Calculated properties

At the DFT-HSE06 level, RbAlAsH (P6<sub>3</sub>mc) (on the lattice of RbAlPH) shows a calculated energy gap of 2.6 eV.
At the DFT-r2SCAN level, Y<sub>2</sub>ScZn<sub>6</sub>Al<sub>6</sub> (Fmmm) (-1.2% uniaxial strain along [001]) shows a distance from yttrium to the furthest atom in its first coordination sphere of 3.415 Å and an average strain perpendicular to the loading direction of 0.245 %.
According to DFT-r2SCAN, Hf<sub>2</sub>PtNiSi<sub>4</sub> (Pm) (+1.5% biaxial strain in the (001) plane, other dimensions held) has a mean NN distance of 2.522 Å, a minimum distance from Hf to its nearest neighbors of 2.705 Å and a distance from hafnium to the furthest atom in its first coordination sphere of 3.572 Å.
At the DFT-r2SCAN level, ordered Hg<sub>0.5</sub>Cd<sub>0.5</sub>S<sub>0.5</sub>Te<sub>0.5</sub> (R3m) (+1% biaxial strain in the (0001) plane) shows an energy relative to the unstrained structure of 1.211 meV atom⁻¹ and an average in-plane stress (σ<sub>xx</sub> + σ<sub>yy</sub>)/2 (tensile > 0) of 0.727 GPa.
At the DFT-HSE06 level, K<sub>2</sub>TeCl<sub>4</sub>Br<sub>2</sub> (I4/mmm) shows an atomic volume of 32 Å^3/atom.
According to PET-OMAD-S (machine-learned potential), CaB<sub>2</sub>Te<sub>4</sub> (I4/m) has a lowest optical-branch frequency at the BZ center (negative for an imaginary mode) of -87.11 cm⁻¹.
According to rVV10, C<sub>28</sub>H<sub>12</sub>F<sub>4</sub>N<sub>4</sub>O<sub>2</sub>S<sub>2</sub> (P-1) (at 2 GPa) (remark: without LO-TO splitting) has a maximum zone-center phonon frequency (no LO-TO splitting) of 3141 cm⁻¹.
At the DFT-PBEsol level, PmPo (Fm-3m) (remark: 4f levels left out) shows a calculated energy gap of 0.0 eV.
According to MACE-MPA-0 (machine-learned potential), DyPtPb (F-43m) (remark: not the ground state) has a VRH shear modulus G of 26.00 GPa, an aggregate Young's modulus Y (VRH) of 69.09 GPa, a c<sub>11</sub> of 101.7 GPa, a c<sub>12</sub> of 50.01 GPa, a c<sub>44</sub> of 26.10 GPa and an isotropic Poisson ratio (VRH) of 0.329.
At the DFT-PBEsol level, BaCaPb (Pnma) (at 2 GPa) shows a calculated energy gap of 0.2 eV.
At the r2SCAN+D3(BJ) level, ordered Cd<sub>0.625</sub>Hg<sub>0.375</sub>Se<sub>0.75</sub>Te<sub>0.25</sub> (R3m) shows an atomic volume of 30 Å^3/atom.
In experiments on unstrained Si (Cmcm), the band gap is 1.29 eV (powder, optical absorption edge). According to MS0, open-framework Si (Si24) (Cmcm) (+1.6% uniaxial strain along [001], other dimensions held) has a calculated energy gap of 1.1 eV.
At the DFT-r2SCAN level, Ti<sub>3</sub>GeSi<sub>5</sub> (I4mm) shows an atomic volume of 14 Å^3/atom.
According to DFT-HSE06, Nb<sub>3</sub>Ru (Pm-3n) has a density of states N(E) averaged over approximately E<sub>F</sub> ± 0.2 eV of 0.559 states/eV per atom.
At the DFT-r2SCAN level, Li<sub>2</sub>HPSe<sub>4</sub> (P1) shows a conduction-band effective mass of 1.21 m_e.
At the SevenNet-l3i5 (machine-learned potential) level, TiCo<sub>3</sub>Pt<sub>5</sub> (Imm2) shows an atomic volume of 14 Å^3/atom.